Simulation summary

## Mg5Co9P7 (P-6), +2% uniaxial strain along [0001]
PET-OMat-S (machine-learned potential) results
V/N: 12.7 Å3/atom

## Sn2Pb3Si3 (P3m1)
LDA results
V/N: 26.8 Å3/atom

## Dy₃NiSi₂ (dysprosium nickel silicide) (Pnma, #62)
GGA-PBE results
V/N: 21.7 Å3/atom

## InGaO₃ (indium gallium oxide) (R3̄, #148), -1.6% uniaxial strain along [1-100]
PET-OMat-S (machine-learned potential) results
V/N: 11.6 Å3/atom
observed: unstrained InGaO3 (P63/mmc): volume 11.42 Å³/atom (diffraction)

## In3AlP2As2 (R3m), -0.75% uniaxial strain along [1-100]
PET-MAD-S 1.6 (machine-learned potential) results
V/N: 25.6 Å3/atom

## Ge2SiC (R3m), at 12 GPa
GGA-PBE results
V/N: 14.2 Å3/atom

## Ta3N5 (Cmcm), -3.6% biaxial strain in the (001) plane
CHGNet 0.3.0+D3(BJ) (machine-learned potential) results
V/N: 12.5 Å3/atom
observed: unstrained Ta3N5 (Cmcm): volume 12.82 Å³/atom (diffraction)

## In3PAs2 (P3m1), P3m1 order with 17% unlike pairs
PET-OMat-S (machine-learned potential) results
V/N: 28.6 Å3/atom

## Fe4Co3Ni (Cmmm), -0.75% uniaxial strain along [010]
GGA-PBE results
V/N: 11.5 Å3/atom

## TiMoSi₂ (titanium molybdenum silicide) (Pmm2, #25)
r²SCAN results
V/N: 14.5 Å3/atom

## InAlSeTe (P3m1, #156), +1.6% biaxial strain in the (0001) plane
LDA results
V/N: 29.1 Å3/atom

## intermetallic PtTi (P4/mmm, #123)
PET-OMat-S (machine-learned potential) results
V/N: 15.9 Å3/atom
observed: PtTi (Pm-3m): volume 16.26 Å³/atom (diffraction)